First-principles data

PET-OMat-S (machine-learned potential) predicts that GaRbS2 in Ama2, orthorhombic has an average volume per atom of 33.6 Å³/atom. Experimentally, GaRbS2 (C2/c) has a volume of 26.01 Å³/atom (293 K, diffraction).